DFT results

## SnSi4Ge2C [Pm]
r2SCAN+SOC results
calculated VBM–CBM gap: 0.00 eV

## PdP2O6 [Pmna], -1.5% uniaxial strain along [100]
PBEsol results
calculated VBM–CBM gap: 1.90 eV

## PdAu2In4 [R-3m]
r2SCAN results
calculated VBM–CBM gap: 0.00 eV

## Sr2RhGa [R3m]
HSE06 results
calculated VBM–CBM gap: 0.00 eV

## β-TaNO, (001) plane strained biaxially by +2%, remaining dimensions unchanged
DD-r2SCANH results
calculated VBM–CBM gap: 3.20 eV
experiment: unstrained TaNO (P21/c): band gap 2.5 eV (approximate value)

## La2Ag2O5 [C2/m], -3% biaxial strain in the (100) plane
HSE06 results
calculated VBM–CBM gap: 0.00 eV

## Mg3Hg3Se5Te [P3m1]
PBEsol results
calculated VBM–CBM gap: 0.00 eV

## ZrCuPdAl [F-43m]
r2SCAN+SOC results
calculated VBM–CBM gap: 0.00 eV

## LiSrCuF6 [P312], +2.25% uniaxial strain along [1-100]
HSE06 results
calculated VBM–CBM gap: 4.17 eV

## ScPt2Zn3 [P6/mmm], +1% biaxial strain in the (0001) plane
HISS results
calculated VBM–CBM gap: 0.00 eV

## In2AlGaB2N6 [P1], under 3 GPa
HISS+SOC results
calculated VBM–CBM gap: 3.61 eV

## Ca2MgN6C6O6 [R-3]
RS-DDH results
calculated VBM–CBM gap: 6.98 eV

## HfVPtS6 [P3m1]
HSE06 results
calculated VBM–CBM gap: 0.00 eV

## Ta2HfAl9 [Fmmm]
MS2 results
calculated VBM–CBM gap: 0.00 eV

## In2PdClBr3 [Amm2]
evGW@r2SCAN results
calculated VBM–CBM gap: 2.38 eV

## A15 Ta3Au [Pm-3n], +0.5% biaxial strain in the (001) plane
HSE06 results
calculated VBM–CBM gap: 0.00 eV
experiment: unstrained Ta3Au (A15, Pm-3n): band gap 0 eV (a metal, no gap)

## Al2SbBi [I-42d]
revPBE0 results
calculated VBM–CBM gap: 1.80 eV

## MgCdSi2P4 [I-4], -1.2% (001) biaxial strain
HISS results
calculated VBM–CBM gap: 2.51 eV

## CdI2-type HfSe2, +1.8% shear, axes [1-100] and [11-20]
HSEsol results
calculated VBM–CBM gap: 0.99 eV
experiment: unstrained HfSe2 (1T octahedral layered, P-3m1): band gap 1.13 eV

## NaBi2TaO6 [R3], -1.5% biaxial strain in the (10-10) plane
HSE06 results
calculated VBM–CBM gap: 4.16 eV

## B4P3N [Imm2], (010) plane strained biaxially by +3%, remaining dimensions unchanged
HSE06 results
calculated VBM–CBM gap: 0.88 eV

## HgTl2PbCl4 [C2/m]
GW (G0W0 from HSE06) results
calculated VBM–CBM gap: 3.33 eV

## Au2InAlS2Se2 [C2], -1% biaxial strain in the (010) plane
HSE06 results
calculated VBM–CBM gap: 2.47 eV

## KYTe2 [R3m]
HSE06 results
calculated VBM–CBM gap: 2.10 eV